Q: What does LDA give for the (100) surface of Cs2GeF2Cl4 in I4/mmm (7.0 Å film)?
A: The E_vac − E_VBM is 6.84 eV.

When undoped AgNCO (Cmcm) is measured, the optical gap is 4.0 eV (optical).
Task: estimate the revTPSS result for Fe substituting for Ag in AgNCO in Cmcm (1 in 8).
Answer: calculated widest gap in the density of states around EF 0.590 eV and calculated HOMO-LUMO energy gap ΔEHL 0.590 eV

Q: What does GGA-PBEsol give for the (110) surface of Rb2NaRhF6 in Fm-3m (6.0 Å film)?
A: The calculated energy gap is 1.79 eV.

Task: estimate the GGA-PBEsol result for a (010) film of ReFeP (about 8 Å thick, with Cr for the outermost Fe).
Answer: net magnetic moment μ 0.45 Bohr magnetons per atom

Task: estimate the r²SCAN result for the (010) surface of Au3Sn2Bi in P2_1/m, #11 (thickness t = 6.3 Å).
Answer: work function Φ 4.49 eV

Q: What does SevenNet-0 (machine-learned potential) give for a neutral Y-on-Co antisite in Y3Fe2Co6Ni in C2/m, #12 (36-site supercell, all Δμ = 0 relative to the elemental phases)?
A: The defect formation enthalpy ΔHf is 1.92 eV.

Task: estimate the MS-B86bl result for PoSe in P4/mmm.
Answer: V/N 30.4 Å³/atom

Task: estimate the HISS result for I incorporated on the Br sublattice (site 2 of 3) in CsRbLi2Br4 in Amm2, #38 (1 out of 16).
Answer: calculated widest gap in the density of states around EF 5.812 eV and calculated HOMO-LUMO energy gap ΔEHL 5.812 eV

Task: estimate the r²SCAN result for Cd3Ga2HfO8 in P1, #1.
Answer: calculated widest gap in the density of states around EF 1.660 eV and calculated HOMO-LUMO energy gap ΔEHL 1.660 eV

Q: What does MACE-MPA-0 (machine-learned potential) give for the (10-11) surface of CoPt2Cu2 in R-3m, #166 (thickness t = 9.2 Å)?
A: The specific surface energy is 1.76 J/m2.

Q: What does rVV10 give for Mn2SnS6 in C2/m, #12?
A: The enthalpy of formation is -0.61 eV per atom.

Task: estimate the HSE result for vanadium incorporated on the Ti sublattice (site 3 of 3) in PbTi3O7 in P2_1/m, #11 (1 out of 12) (remark: doubtful: it includes the strain energy of another functional's geometry).
Answer: substitution energy 1.78 eV

Task: estimate the MACE-MPA-0+D3(BJ) (machine-learned potential) result for a two-dimensional (2D) nanosheet of InGa3TeSe3 in Cm, #8 (2 ML).
Answer: energy of cleavage 0.35 J/m2

Task: estimate the SOGGA result for Pd4Zn2SnGe in P4/mmm, #123.
Answer: DOS near EF (about ±0.4 eV) 0.388 states/eV per atom

Q: What does r2SCAN+D3(BJ) give for Hf incorporated on the Y sublattice in YSc2 in P-3m1, #164 (1 out of 9)?
A: The DOS near EF (about ±0.4 eV) is 1.598 states/eV per atom.

Task: estimate the LDA result for the (100) surface of InSbSe3 in Pnma (10.1 Å film).
Answer: CBM depth below vacuum 4.86 eV